compound  space group  system  measured  theory  remark  result
WAl  Cmme  -  -  optB86b-vdW  -  V/N 15.7 Å³/atom
WMoS4  -  2D sheet, +3% uniaxial strain in its plane, at right angles to a shortest lattice vector  -  DFT-PBEsol  without LO-TO splitting  highest phonon wavenumber at q = 0 (without LO–TO splitting) 454 cm-1
HfGeO4  P-4m2  -  -  DFT-PBEsol  doubtful  hole effective mass (harmonic mean over directions) 1.532 m_e
CrAu4  I4/m  -  ordered moment 3.2 μB (Au4X structure, for Cr, literature magnetic measurement)  DFT-PBEsol  -  average DOS within approximately ±0.2 eV of the Fermi level 0.515 states/eV per atom; spin polarisation near the Fermi level 30.71 %; maximum spin magnetic moment on a single atom 3.574 μ_B
InAlSb2  P3m1  +2.4% biaxial strain in the (0001) plane, other dimensions held  -  r2SCAN+D3(BJ)  -  computed minimum direct band gap 0.417 eV
SrFeSO2  P4/mmm  -  -  DFT-PBEsol  -  net magnetic moment μ 0.71 μB per atom
SnSi3C4  P-43m  -  -  DFT-PBEsol  without LO-TO splitting  highest phonon wavenumber at q = 0 (without LO–TO splitting) 782 cm-1
TaCoAl2  Fmmm  +1.6% uniaxial strain along [010]  -  DFT-PBEsol  -  lattice constant a 5.348 Å; cell parameter along the b axis 5.454 Å; lattice parameter c 7.924 Å; volumetric mass density 8.444 g/cm³; mean nearest-neighbor separation 2.674 Å; shortest Al–neighbor distance in the first coordination shell 2.674 Å
AlN  -  -  density 3.255 g/cm³ (ceramic, 98-99.8% purity), a = 3.11, c = 4.98 Å (wurtzite, 298 K, ultrafine powder, X-ray diffraction)  DFT-PBE  -  volumetric mass density 3.190 g/cm³; mean nearest-neighbor separation 1.904 Å; lattice constant a 3.132 Å; lattice parameter c 5.024 Å; mean bond length between the Al site and its 4 nearest neighbours 1.907 Å
Mg3Zn2S5  Immm  -3% uniaxial strain along [010], other dimensions held  -  DFT-PBEsol  -  electron band mass 0.30 m_e
CoNiTe2  P-3m1  -2% uniaxial strain along [0001]  -  DFT-PBE  -  lattice constant a 3.996 Å; lattice parameter c 5.183 Å; volumetric mass density 8.637 g/cm³; mean nearest-neighbor separation 2.605 Å; mean lateral strain ε_lat 0.599 %
tetragonal perovskite SrRuO3  I4/mcm  -0.8% biaxial strain in the (100) plane  unstrained SrRuO3 (perovskite, Pnma): ordered moment 1.4 μB (for Ru, neutron diffraction)  DFT-PBE  -  average DOS within approximately ±0.2 eV of the Fermi level 0.458 states/eV per atom; spin polarisation near the Fermi level -31.11 %; maximum spin magnetic moment on a single atom 0.979 μ_B; strain energy E_s 1.465 meV per atom; mean biaxial stress (tension positive) -2.294 GPa
LiAuTaCl6  R3  at 1.5 GPa  -  rev-vdW-DF2  -  average DOS within approximately ±0.2 eV of the Fermi level 0.634 states/eV per atom
SnSb2Te4  -  sheet, -0.8% biaxial strain in its plane  -  DFT-r2SCAN  -  EA 4.11 eV
KLaTi2O6  P4/mmm  -  -  DFT-r2SCAN  doubtful: it includes the strain energy of another functional's geometry  relative energy vs. Pmm2 ordering 18.51 meV per atom
GeSi5N8  Pm  +2.4% biaxial strain in the (010) plane, other dimensions held  -  GFN1-xTB (tight binding)  -  hole effective mass (harmonic mean over directions) 1.967 m_e; strain energy E_s 17.58 meV per atom; mean biaxial stress (tension positive) 9.622 GPa
WAg  Cmmm  -  -  WC+SOC  -  average DOS within approximately ±0.2 eV of the Fermi level 0.697 states/eV per atom; average v_F 5.102 10⁵ m/s
Cs3BrI2  C2/m  +2% biaxial strain in the (010) plane  -  SevenNet-l3i5+D3(BJ) (machine-learned potential)  -  V/N 46.1 Å³/atom
Mg2Mn3O8  Pmn2_1  -  -  PBE+U  -  maximum spin magnetic moment on a single atom 3.120 μ_B
HfZr3S8  P-42m  -  -  r2SCAN+rVV10  -  electron band mass 0.51 m_e
ZrNbO4  P-4m2  +0.75% biaxial strain in the (001) plane  -  DFT-r2SCAN  -  (001) out-of-plane strain -0.372 %
TiO2  I4/m  -  TiO2 (anatase, I41/amd): smallest direct gap 3.98 eV (experiment quoted from earlier work)  HSE03  -  computed minimum direct band gap 3.549 eV
MgZn3O4  Cc  -  -  DFT-PBE  -  volumetric mass density 4.784 g/cm³; mean nearest-neighbor separation 1.992 Å; lattice constant a 6.573 Å; cell parameter along the b axis 11.38 Å; lattice parameter c 6.206 Å; angle β between the conventional lattice vectors a and c 121.8 deg
PtCo2Ni  P4/mmm  on the lattice of FeCo2Ni  -  WC  -  computed energy band gap 0.00 eV